Benchmark for BaLa2ZnO5 (I4/mcm)

Lattice constant c. Calculations give 11.56 Å with r2SCAN+D4, 11.54 Å with r2SCAN+rVV10, 11.55 Å with r2SCAN+D3, 11.38 Å with LDA, 11.59 Å with r2SCAN, 11.59 Å with PBE0, 11.6 Å with PBE+D3, 11.7 Å with PBE, 11.72 Å with B3LYP, 11.57 Å with r2SCANh, 11.86 Å with BLYP, 11.52 Å with PBEsol, 11.54 Å with r2SCAN0 and 11.59 Å with HSE06. Measurements give 11.598 Å (diffraction) and 11.591 Å (diffraction).

Volume. Calculations give 15.28 Å³/atom with r2SCANh, 16.32 Å³/atom with BLYP, 15.29 Å³/atom with PBE0, 16.16 Å³/atom with RPBE, 15.26 Å³/atom with PBE+D3, 15.17 Å³/atom with r2SCAN+D3, 15.29 Å³/atom with HSE06, 16.02 Å³/atom with revPBE, 15.35 Å³/atom with r2SCAN, 15.22 Å³/atom with r2SCAN+D4, 14.51 Å³/atom with LDA, 14.95 Å³/atom with PBEsol, 15.28 Å³/atom with revPBE+D3 and 15.65 Å³/atom with PBE. In the lab it is 15.38 Å³/atom (diffraction) and 15.37 Å³/atom (diffraction).

Band gap. Calculations give 3.60 eV with r2SCAN, 4.62 eV with HSE06+D3, 5.41 eV with PBE0, 5.46 eV with DD-r2SCANH with spin-orbit coupling, 5.72 eV with DD-RSH-CAM with spin-orbit coupling, 3.20 eV with revPBE+D3, 4.66 eV with HSE06, 3.05 eV with PBEsol, 4.45 eV with r2SCANh, 3.02 eV with LDA, 3.16 eV with PBE+D3, 5.37 eV with GW (G₀W₀@r2SCAN), 3.08 eV with PBEsol+D3(BJ) and 3.19 eV with PBE. Experiment gives 4.7 eV (optical gap, roughly, from a Tauc plot for an indirect gap, at an unstated temperature, by diffuse reflectance, on a powder).